Computed values

Sr2ZrSnO6 (space group P21/c)
functional: hybrid DFT (HSE06)
volume: 13 Å³ per atom

Ag2 Fe1 O4 Zn1 (space group P2/m, monoclinic), neutral Fe-on-Ag antisite (Fe_Ag) (site 2 of 2), supercell size: 32 atoms
functional: DFT-PBEsol
density of states within about 0.4 eV of the Fermi level: 0.437 states/eV per atom
spin polarisation near the Fermi level: -84.24 %
net spin moment of the cell: 10.99 μB
largest spin moment on one atom: 2.805 μB

Ag3Te2 (space group P-421m), (001) surface, 10.2 Å film
functional: DFT-PBEsol
mean distance to the nearest neighbour: 2.763 Å
distance between the film's outermost nuclei: 8.198 Å
shortest distance between two atoms: 2.724 Å

Al1 Co8 Nb1 Ti2 (space group Fmmm, orthorhombic)
functional: SevenNet-0 (machine-learned potential)
formation energy: -0.3 eV per atom

C2 P2 Ti3 V1 (space group P3m1, trigonal), Nb replacing vanadium (Nb_V), site fraction 1/4
functional: r²SCAN+rVV10
density of states within about 0.4 eV of the Fermi level: 0.422 states/eV per atom

O8 P2 Sr1 Ti1 (space group C2/c, monoclinic), Cl replacing O (Cl_O) (site 4 of 4), doped with 3.12% chlorine
functional: DFT-PBEsol
net spin moment of the cell: 1 μB
largest spin moment on one atom: 0.247 μB

Nb8 Ta1 (space group I4/mmm, tetragonal)
functional: DFT-PBEsol
volume: 18 Å³ per atom

Nb2 Si2 Ta1 (space group P4/mbm, tetragonal), neutral vacancy on the Nb sublattice (V_Nb), supercell size: 30 atoms
functional: DFT-PBEsol
density of states within about 0.4 eV of the Fermi level: 0.449 states/eV per atom

copper(I) tetracyanoborate (space group P-43m, cubic)
functional: DFT (LDA)
calculated widest gap near the Fermi level: 3.341 eV
calculated gap between filled and empty levels: 3.341 eV

Hg3SSe2 (space group Cc), (010) surface, 6.4 Å film
functional: DFT (r2SCAN)
ionization potential: 5.5 eV

B1 Ga4 P5 (space group R3m, rhombohedral), (11-20) facet, 5.6 Å slab
functional: hybrid DFT (HSE06)
electron affinity: 4.6 eV

Cd4FeOSe4 (space group I-4), (100) surface, 18.1 Å film
functional: r²SCAN+rVV10
remark: doubtful: it includes the strain energy of another functional's geometry
surface energy: 0.8 J/m²

Ba2Ru7O18 (space group P-1), Co substituting for Ru (site 3 of 4), 1 in 7
functional: SOGGA
remark: doubtful: it includes the strain energy of another functional's geometry
substitution energy: 0.7 eV

Sc2InF7 (space group Cmmm), Zr substituting for Sc, 1 in 8
functional: DFT (r2SCAN)
lattice constant a: 6.568 Å
lattice constant b: 10.82 Å
lattice constant c: 4.090 Å
mean distance from the doped site to its 7 nearest neighbours: 2.130 Å
change in volume per atom: 1.625 %

ordered WSe1.25Te0.75 (space group Cm, monoclinic)
functional: r²SCAN+D3(BJ)
formation energy: -0.4 eV per atom

C3 Si2 Ta1 (space group Cmc21, orthorhombic)
functional: HSE12s
calculated band gap: 0.0 eV

Al3 Co1 Ru2 (space group P4/nmm, tetragonal), (100) facet, 10.4 Å slab
functional: DFT (LDA)
remark: doubtful: it includes the strain energy of another functional's geometry
surface energy: 2.6 J/m²

Co1 Ir2 Ru1 (space group Cm, monoclinic), (010) facet, 4.0 Å slab
functional: PBEsol+DMFT
largest lasting moment of a d shell in the paramagnet: 1.123 μB
largest instantaneous moment of a d shell: 1.752 μB
mass enhancement of the quasiparticles: 1.696

Sc3Zn2Ga (space group P-3m1), (11-20) surface, 7.0 Å film
functional: hybrid DFT (HSE06)
work function: 4.0 eV

Mg1 O3 V1 (space group Cmcm, orthorhombic), P replacing Mg (P_Mg), site fraction 1/6
functional: hybrid DFT (HSE06)
calculated widest gap near the Fermi level: 3.271 eV
calculated gap between filled and empty levels: 3.271 eV
net spin moment of the cell: 7 μB
largest spin moment on one atom: 1.614 μB

Al3 Ba3 Ga2 (space group P63/mmc, hexagonal), In replacing Ga (In_Ga), site fraction 1/8
functional: DFT (LDA)
remark: doubtful: it includes the strain energy of another functional's geometry
substitution energy: 0.0 eV

ordered FrBr0.8I0.2 (space group Immm, orthorhombic), (100) facet, 5.2 Å slab
functional: hybrid DFT (HSE06)
ionization potential: 5.8 eV

Ir3Zn2 (space group R-3m)
functional: hybrid DFT (HSE06)
density of states within about 0.2 eV of the Fermi level: 0.294 states/eV per atom

SmScO3 (space group Pnma)
functional: HISS
calculated band gap: 5.5 eV
experiment: SmScO3 (Pnma): optical gap 5.55 eV (from extrapolating the direct absorption edge, at an unstated temperature, by spectroscopic ellipsometry, on a film)

Pd3Au12In (space group P4/mmm), neutral Pd vacancy (site 1 of 2), 32-atom cell, from the pure elements
functional: hybrid DFT (HSE06)
remark: doubtful: it includes the strain energy of another functional's geometry
formation energy: 1.0 eV

Gd1 K1 Te4 (space group P4/nbm, tetragonal), (100) facet, 10.1 Å slab
functional: DFT-PBEsol
surface energy: 0.4 J/m²

ordered Hf0.5Zr0.5N (space group P-6m2, hexagonal), (11-20) facet, 7.9 Å slab
functional: DFT (r2SCAN)
surface energy: 2.6 J/m²

NbO2 (space group P21/c), (001) surface, 7.6 Å film
functional: hybrid DFT (HSE06)
remark: doubtful: this k-mesh is coarse for a metal
work function: 4.9 eV

Cr3Pd2 (space group I4/mmm)
functional: DFT-PBEsol
volume: 13 Å³ per atom

Co1 Ni2 Te2 (space group Ibam, orthorhombic)
functional: DFT (LDA)
density of states within about 0.2 eV of the Fermi level: 0.558 states/eV per atom

Y2PTe (space group R-3m)
functional: MACE-MPA-0 (machine-learned potential)
bulk modulus: 71 GPa

cadmium indate (space group I41/amd, tetragonal), W replacing Cd (W_Cd), site fraction 1/4
functional: WC
remark: doubtful: the moment doesn't fit the electron count, so bands are partly filled on this k-mesh
net spin moment of the cell: 1.889 μB
largest spin moment on one atom: 0.727 μB